GGA-PBE predicts that Ga3As2Sb (Cm) (-1.6% uniaxial strain along [001]) has a lattice parameter a of 21.70 angstrom, a b-axis lattice constant of 4.214 angstrom, a cell parameter along the c axis of 7.135 angstrom, a density of 5.170 g/cm^3, an avg. NN distance r$_{NN}$ of 2.518 angstrom and a minimum first-shell distance around Ga of 2.464 angstrom.
LDA predicts that Sc3GaO6 (R3) (+1.2% uniaxial strain along [1-100]) has a lattice parameter a of 5.240 angstrom, a cell parameter along the c axis of 13.80 angstrom, a density of 4.604 g/cm^3, an avg. NN distance r$_{NN}$ of 1.994 angstrom, a minimum first-shell distance around Sc of 2.017 angstrom and a maximum first-shell bond length around scandium of 2.184 angstrom.
PBE+U predicts that MgCrFeO4 (C2/c) has a lattice parameter a of 8.485 angstrom, a b-axis lattice constant of 8.507 angstrom, a cell parameter along the c axis of 6.000 angstrom and an angle β between the conventional lattice vectors a and c of 134.8 deg.
GGA-PBEsol gives anatase TiO$_2$ (-2% biaxial strain in the (001) plane) a lattice parameter a of 3.698 angstrom, a cell parameter along the c axis of 9.882 angstrom, a density of 3.926 g/cm^3, an avg. NN distance r$_{NN}$ of 1.906 angstrom, a minimum first-shell distance around O of 1.906 angstrom and a maximum first-shell bond length around oxygen of 2.009 angstrom. As measured, unstrained TiO2 (anatase, I41/amd) has a = 3.78, c = 9.51 Å (300 K) and a density of 3877 kg/m³ (calculated from lattice parameters).